First-principles data

DFT (PBEsol) run on rhombohedral KNbO3 (space group R3m), -1% biaxial strain in the (11-20) plane finished: theoretical E_gap = 2.00 eV
optB88-vdW run on hexagonal W2ZrC (space group P6_3/mmc, No. 194) (remark: doubtful: it includes the strain energy of another functional's geometry) finished: E_form = 0.01 eV/atom
DFT (r2SCAN) run on monoclinic hafnium(IV) sulfide (HfS2) (space group C2/m, No. 12) (remark: without LO-TO splitting) finished: highest phonon wavenumber at q = 0 (without LO–TO splitting) = 408 cm-1 [experimental value: HfS2 (P-3m1): highest zone-centre phonon 338 cm⁻¹ (Raman at room temperature)]
MACE-MPA-0 (machine-learned potential) run on Cs2RbI3 (space group P-3m1) finished: bulk modulus K = 11 GPa
DFT-LDA run on Na2HgBr3Cl (space group Amm2) finished: average volume per atom = 26.6 Å^3/atom
N12 run on tetragonal Sr2SH2 (space group I4/mmm, No. 139) finished: E_form = -0.93 eV/atom
revTPSS run on tetragonal AlInSb2 (space group P-4m2, No. 115) finished: average volume per atom = 32.1 Å^3/atom
PET-MAD-S 1.6 (machine-learned potential) run on tetragonal Ge2Si (space group I4_1/amd, No. 141), -1% biaxial strain parallel to (110) finished: strain energy Es = 1.616 meV per atom, mean in-plane stress σ∥ (positive = tensile) = -1.230 GPa
HISS run on tetragonal SnNi6Ta (space group P4/mmm, No. 123) finished: average volume per atom = 12.0 Å^3/atom
HSE06+BSE run on M'-YTaO4 (space group P2/c), +2% biaxial strain in the (100) plane (remark: doubtful: the result may have an error that comes from the set-up or the analysis) finished: energy of the lowest optically active exciton = 5.151 eV
PET-OMat-S (machine-learned potential) run on monoclinic bismuth trisulfide (Bi2S3) (space group P2_1/m, No. 11) (remark: without LO-TO splitting) finished: highest phonon wavenumber at q = 0 (without LO–TO splitting) = 254 cm-1
hybrid DFT (HSE06) run on rhombohedral Al2Ga3In2P7 (space group R3m, No. 160), cell parameters taken from In2Ga3Al2As7 finished: theoretical lowest direct band-gap energy E_dir = 1.312 eV
MACE-MPA-0 (machine-learned potential) run on Y3PdLiAg (space group I4/mmm) finished: average volume per atom = 23.6 Å^3/atom
r2SCAN+D3(BJ) run on rhombohedral BaB2GeO6 (space group R-3, No. 148), uniaxially strained by +0.75% along [0001] (remark: without LO-TO splitting) finished: highest phonon wavenumber at q = 0 (without LO–TO splitting) = 1246 cm-1
DFT-LDA run on Ti4As4TeSe3 (space group C2) (remark: doubtful: it includes the strain energy of another functional's geometry) finished: mixing energy relative to TiAsTe and TiAsSe in the Immm structure = 12.85 meV per atom
r2SCAN+D3(BJ) run on Ba2SiF8 (space group C2/m) (remark: without LO-TO splitting) finished: highest phonon wavenumber at q = 0 (without LO–TO splitting) = 792 cm-1
DFT (r2SCAN) run on tetragonal ZnCa2O2ClBr (space group I4mm, No. 107) (remark: without LO-TO splitting) finished: highest phonon wavenumber at q = 0 (without LO–TO splitting) = 600 cm-1
r2SCAN+D4 run on SbP3 (space group R3) (remark: doubtful) finished: average high-frequency dielectric constant = 19.04, mean long-wavelength refractive index = 4.364
WC run on Ge2SiC (space group Pmm2), +3% biaxial strain in the (001) plane finished: theoretical E_gap = 0.00 eV
DFT (r2SCAN) run on tetragonal GaInCu2S4 (space group I-4, No. 82), cell parameters taken from Cu2InGaSe4 finished: theoretical E_gap = 1.44 eV
EAM (force field) run on PdPtAuCu2 (space group Cm) finished: average volume per atom = 13.8 Å^3/atom
MACE-MPA-0 (machine-learned potential) run on trigonal In2SiGeO6 (space group P31m, No. 157) finished: bulk modulus K = 95 GPa
rVV10 run on ZrGe2S2Se4 (space group C2), on the lattice of ZrHf2S2Se4 (remark: without LO-TO splitting) finished: highest phonon wavenumber at q = 0 (without LO–TO splitting) = 319 cm-1
hybrid DFT (HSE06) run on monoclinic Ca6Se3O2 (space group C2/m, No. 12) finished: theoretical E_gap = 0.66 eV